Simulation summary

Crystal & Symmetry & System & experiment & Theory & Result \\
\hline
RbTaF3 & Pm-3m & - & - & MACE-MPA-0 (machine-learned potential) & νH 0.301; longitudinal acoustic velocity (polycrystalline average) 4.117 km s⁻¹; polycrystalline shear wave velocity 2.199 km s⁻¹; Debye temperature derived from elastic moduli 295.9 K \\
YScGaN₃ & #65 & - & - & GGA-PBEsol & atomic volume 11.9 A^3/atom \\
TaNb₃P₄ & #5 & [100] axis strained uniaxially by +1.5% & - & r2SCAN meta-GGA & a-axis lattice constant 4.786 Å; b 11.35 Å; cell parameter along the c axis 4.715 Å; ρ 7.566 g/cm³; ⟨dNN⟩ 2.536 Å; minimum first-shell coordination distance d_min of Nb 2.536 Å \\
Hf3GeO8 & P4/mmm & - & - & r2SCAN meta-GGA & atomic volume 10.4 A^3/atom \\
Ge₃Si₅ & #35 & - & - & MACE-MPA-0 (machine-learned potential) & minimum optical phonon frequency ω_min at the Γ point (imaginary modes negative) 106.0 cm-1 \\
MgCdZnO3 & P3m1 & +4.5% uniaxial strain along [0001] & - & HSE06@PBE & calculated direct gap Eg,dir 1.794 eV \\
LuCu₂Tl & #225 & - & - & GGA-PBEsol & density of electronic states g(E) within roughly 0.2 eV on either side of the Fermi level 0.302 states/eV per atom; mean Fermi speed 8.050 10⁵ m/s; Voigt–Reuss–Hill shear modulus 39.71 GPa; Young's modulus E in the Hill approximation 105.2 GPa; C11 130.3 GPa; C12 84.95 GPa \\
zircon-type GdVO₄ & - & - & volume 13.63 Å³/atom (diffraction) & GGA-PBE & atomic volume 14.1 A^3/atom \\